Compound  Space group  System  Theory  Remark  Result  expt.
Mn2Fe3Pt2Pd  Pmm2  -  GGA-PBEsol  not the ground state; doubtful  density of electronic states g(E) within roughly 0.2 eV on either side of the Fermi level 0.904 states/eV per atom; spin polarization near the Fermi level -36.35 %  -
AgF₂  Cmce, No. 64  (010) plane strained biaxially by +1.5%, remaining dimensions unchanged  TM  -  density of electronic states g(E) within roughly 0.2 eV on either side of the Fermi level 0.538 states/eV per atom  -
La3S4  Cmmm  -  GGA-PBEsol  -  cell volume per atom 28.1 Å3/atom  La3S4 (I-43d): volume = 23.52 Å³/atom (diffraction)
Ru2CuAl  P4/mmm  -  PET-OMat-S (machine-learned potential)  -  bulk modulus 202 GPa  -
Ni₈Al  I4/mmm, No. 139  -  MGGAC  -  magnetic moment per atom 0.49 μ_B/atom  -
Mg3Pb4S7  R-3m  -  GGA-PBEsol  -  cell volume per atom 22.1 Å3/atom  -
Fe2CoNiGe8  Immm  +1.6% biaxial strain in the (010) plane  GGA-PBEsol  -  distance from nickel to the furthest atom in its first coordination sphere 2.368 Å; relative change in the (010) interplanar spacing -0.376 %  -
ordered Ta₀.₇₅Nb₀.₂₅Ru  I4/mmm, No. 139  +1.6% strain applied along the [110] axis  revTPSS  -  density of electronic states g(E) within roughly 0.2 eV on either side of the Fermi level 0.858 states/eV per atom  -
VFeIr2  Pmmm  -  AM05  -  cell volume per atom 12.9 Å3/atom  -
YPd  Pnma  -  r²SCAN  -  heat of formation -0.95 eV/atom  YPd (phase not stated): formation enthalpy = -190 kJ/mol (298 K, high temperature calorimetry)
D022 TaAl₃  I4/mmm, No. 139  -  LAK  -  density of electronic states g(E) within roughly 0.2 eV on either side of the Fermi level 0.154 states/eV per atom; mean magnitude of the group velocity on the Fermi surface 3.522 10⁵ m/s  -
MgCd2Zn3S6  P3m1  +2% biaxial strain in the (11-20) plane  HSE06  -  relative change in the (112̄0) interplanar spacing -1.547 %  -
SrLaFeSnO₆  Pc, No. 7  -  MS0  not the ground state  theoretical bandgap energy 1.39 eV  -
C22H32O4  P-1  -  PBEsol+D3(BJ)  -  electron effective mass m* 1.05 m_e  -
Sr₂FeAsO₆  I4/m, No. 87  spin-polarized, FM  HSE06  doubtful: it includes the strain energy of another functional's geometry  heat of formation -2.22 eV/atom  -
Np₂Rh₂Sn  P4/mbm, No. 127  -  rVV10  -  cell volume per atom 21.7 Å3/atom  -
ZnInAlSeTe₃  P1, No. 1  -  GGA-PBEsol  -  cell parameter a 5.886 Å; length of lattice vector b 5.892 Å; unit cell dimension c 7.273 Å; crystallographic density Dx 5.336 g/cm^3; mean NN distance 2.555 Å  -
Cr₂SSe₂  R3̄m, No. 166  -  r2SCAN-L  -  electron effective mass m* 0.41 m_e  -
Cu₆Ga  R3̄m, No. 166  -  GGA-PBEsol  -  density of electronic states g(E) within roughly 0.2 eV on either side of the Fermi level 0.308 states/eV per atom; C11 266.4 GPa; C12 123.3 GPa; C13 84.78 GPa; C33 302.3 GPa; C44 35.12 GPa  -
C₄H₉N₇  P2₁/m, No. 11  -  r2SCAN+D3(BJ)  doubtful: it includes the strain energy of another functional's geometry  heat of formation -0.04 eV/atom  -
MoNi₄  I4/m, No. 87  biaxially strained by -2% in the (110) plane  PET-OMAD-S (machine-learned potential)  -  ΔE vs. the undeformed cell 9.998 meV/atom; average in-plane stress (tensile positive) -7.347 GPa  -
NbZrSe₂Te₂  C2/m, No. 12  -  HSE06+D3(BJ)  -  cell volume per atom 23.7 Å3/atom  -
Cd₂HgSSe₂  P3̄m1, No. 164  -  r²SCAN  doubtful: two programs disagree under PBEsol  extinction coefficient at 589 nm 0.592  -
Ag12Al5Ga  P-62m  -  HSE06  -  theoretical bandgap energy 0.00 eV  -